- YSc4In3N8 (Pm, no. 6), neutral Y-on-In antisite defect (Y(In)) (site 2 of 3), 32-atom cell: HSE06 hybrid DFT calculated widest band gap in the vicinity of the Fermi level 2.198 eV, calculated ε(lowest unoccupied) − ε(highest occupied) 2.198 eV
- YAl3C3 (P6_3/mmc, no. 194): HSE06 hybrid DFT calculated widest band gap in the vicinity of the Fermi level 0.605 eV, calculated ε(lowest unoccupied) − ε(highest occupied) 0.605 eV
- Mg3Cd3Zn2O8 (C2/m), Ga substituting for Zn, 1 in 4: HSE06 hybrid DFT calculated widest band gap in the vicinity of the Fermi level 2.299 eV, calculated ε(lowest unoccupied) − ε(highest occupied) 0.000 eV
- Mo4S2Se5Te (Pm), neutral Se-on-S antisite (site 2 of 2), 24-atom cell: HSE06+D3(BJ) calculated widest band gap in the vicinity of the Fermi level 1.186 eV, calculated ε(lowest unoccupied) − ε(highest occupied) 1.186 eV
- CdAl4P4Se (R3m), neutral P vacancy (site 2 of 4), 40-atom cell: HISS (remark: doubtful) calculated widest band gap in the vicinity of the Fermi level 0.990 eV, net μ_spin per cell 0.500 μ_B, highest spin moment of any atom 0.054 μ_B
- NbSeI3 (C2/c), Sb substituting for Se, 1 in 8: DFT-LDA (remark: doubtful) calculated widest band gap in the vicinity of the Fermi level 0.265 eV
- Hf2PtS5Se (P3m1, no. 156), Te-on-Se substitution (Te(Se)), 1 in 4: HSE06+D3(BJ) calculated widest band gap in the vicinity of the Fermi level 0.726 eV, calculated ε(lowest unoccupied) − ε(highest occupied) 0.726 eV
- silver tetraiodomercurate (Ag2HgI4) (I-42m, no. 121), Cd-on-Hg substitution (Cd(Hg)), 1 in 8: RS-DDH calculated widest band gap in the vicinity of the Fermi level 2.840 eV, calculated ε(lowest unoccupied) − ε(highest occupied) 2.840 eV; vs lab value: Ag2HgI4 (I-4): band gap = 2.45 eV (nanostructure, diffuse reflectance)